{"compound": "Al₆HfNb", "space_group": "C2/m, No. 12", "system": "(010)-oriented surface, 7.8 Å film", "method": "r2SCAN", "vacuum work function [eV]": 4.23}
{"compound": "aluminum nitride", "system": "(110) surface slab, about 11 Å thick", "method": "rSCAN", "calculated smallest direct gap [eV]": 3.294}
{"compound": "K₆O₇Si₂", "space_group": "P2₁/c, No. 14", "system": "neutral potassium-site vacancy (site 1 of 3), 30-atom cell, from the pure elements", "method": "PET-OMat-S (machine-learned potential)", "ΔE_f [eV]": 2.69}
{"compound": "As₂Cu₂Mg₃Te", "space_group": "P4/mmm, No. 123", "system": "neutral magnesium-site vacancy (6-fold site), 32-atom cell, from the pure elements", "method": "PET-OMat-S (machine-learned potential)", "ΔE_f [eV]": 0.80}
{"compound": "Cu2InGaO4", "space_group": "P-3m1", "method": "PBE", "bulk modulus B_0 [GPa]": 130}
{"compound": "HfZrTi2O8", "space_group": "I-4", "method": "PBE", "a-axis lattice constant [Å]": 4.986, "unit-cell edge length c [Å]": 10.56, "density [g/cc]": 6.243, "average nearest-neighbor distance ⟨d_NN⟩ [Å]": 1.904, "average distance d_avg from Zr to the 8 nearest atoms [Å]": 2.221}
{"compound": "monoclinic niobium ditelluride", "space_group": "C2/m, No. 12", "system": "(010)-oriented surface, 5.4 Å film", "method": "rev-vdW-DF2", "D(E) averaged from about 0.2 eV below to about 0.2 eV above E_F [states/eV per atom]": 0.697}
{"compound": "IrO₈Ru₃", "space_group": "Pmmm, No. 47", "method": "GFN1-xTB (tight binding)", "Hill shear modulus [GPa]": 67.90, "Young's modulus (Voigt–Reuss–Hill average) [GPa]": 179.9, "isotropic Poisson ratio (VRH)": 0.325}
{"compound": "Mg₂N₄SiSn", "space_group": "I-4, No. 82", "method": "PET-MAD-S 1.6 (machine-learned potential)", "Hill shear modulus [GPa]": 86.07, "Young's modulus (Voigt–Reuss–Hill average) [GPa]": 216.9, "elastic stiffness c11 [GPa]": 226.6, "elastic stiffness c12 [GPa]": 98.45, "elastic stiffness c13 [GPa]": 125.2, "elastic stiffness c33 [GPa]": 203.7}
{"compound": "Mo₃RuSi₈", "space_group": "Cmmm, No. 65", "system": "neutral molybdenum-site vacancy (site 1 of 2), 24-atom cell", "method": "WC", "D(E) averaged from about 0.4 eV below to about 0.4 eV above E_F [states/eV per atom]": 0.365}
{"compound": "Cu₂O₂Sr", "space_group": "Fddd, No. 70", "system": "substitutional nitrogen on the oxygen site, 1 in 12", "method": "PBE", "total magnetic moment per cell [Bohr magnetons]": 1.002, "highest spin moment of any atom [Bohr magnetons]": 0.252}
{"compound": "stishovite (SiO2)", "space_group": "P42/mnm", "system": "(100) surface, 10.5 Å film", "observed": "bulk SiO2 (P42/mnm): optical gap 8.75 eV (single crystal, 290 K, optical absorption threshold)", "method": "HSEsol", "calculated smallest direct gap [eV]": 6.482}